Simulation summary

[HSEsol] Fr2MoOCl5 (#107), (100) surface plane, t_film = 14.5 Å: magnetization M = 0.11 μB per atom
[PBEsol] VCuAl, (001)-oriented film, approx. thickness 8 Å, Mn instead of the outermost Cu: magnetization M = 1.34 μB per atom
[HSE06] CeRh2Ge2 (#139), (100) surface plane, t_film = 8.2 Å: magnetization M = 0.21 μB per atom
[PBEsol] Fe6Ga2B (#189): magnetization M = 1.38 μB per atom
[PBEsol] FeCo3Ga2 (#123), (110) surface plane, t_film = 8.0 Å: magnetization M = 0.83 μB per atom
[r2SCAN] PuPt2Si2 (#129), (100) surface plane, t_film = 4.2 Å (remark: not the ground state): magnetization M = 1.08 μB per atom
[PBEsol] RhCo4Pt3 (#12): magnetization M = 1.09 μB per atom
[HSE06] MnSn4Te5 (I4), (110) surface, 20.7 Å film (remark: not the ground state): magnetization M = 0.50 μB per atom
[AM05+U] Yb2GdIn3 (#164) (remark: 4f moments left out): magnetization M = 1.22 μB per atom
[r2SCAN] Y3MnAl3Ge2 (#189): magnetization M = 0.25 μB per atom
[PBEsol] KCrO2 (#194), (11-20) surface plane, t_film = 7.6 Å (remark: not the ground state): magnetization M = 0.75 μB per atom
[HISS] FePt3Ga (#15), (100) surface plane, t_film = 8.7 Å: magnetization M = 0.78 μB per atom
[PBEsol+SOC] IrCoGe2 (P4/mmm), (110) surface, 4.1 Å film: magnetization M = 0.26 μB per atom
[WC] SbVO4 (#14), (001) surface plane, t_film = 7.7 Å (remark: not the ground state): magnetization M = 0.11 μB per atom
[HSE06] CoNi (#62): magnetization M = 1.33 μB per atom; vs experiment: CoNi (alloy, Fm-3m): saturation moment per atom 1.235 μB (magnetic induction)
[PBEsol] MgSc2Co (P4/mmm), (110) surface, 4.4 Å film: magnetization M = 0.00 μB per atom
[r2SCAN] Fe5Zn (#65), (010) surface plane, t_film = 5.9 Å: magnetization M = 2.27 μB per atom
[r2SCAN] Ir2Co5 (#166), (11-20) surface plane, t_film = 5.2 Å: magnetization M = 1.57 μB per atom
[PBEsol] CrCo4 (#87), (110) surface plane, t_film = 3.9 Å (remark: doubtful): magnetization M = 0.99 μB per atom
[PBEsol] CuAuO2 (P63/mmc), (10-10) surface, 5.2 Å film: magnetization M = 0.00 μB per atom
[PBEsol] Mn3Fe (#194), (10-10) surface plane, t_film = 12.7 Å (remark: doubtful): magnetization M = 0.03 μB per atom
[HISS] MnCo4Al3 (#166): magnetization M = 1.04 μB per atom
[PBEsol] CeAl, (110) film, about 9 Å thick, with Y for the outermost Ce: magnetization M = 0.29 μB per atom
[HSE12] MnNi3Zn2 (#164): magnetization M = 0.96 μB per atom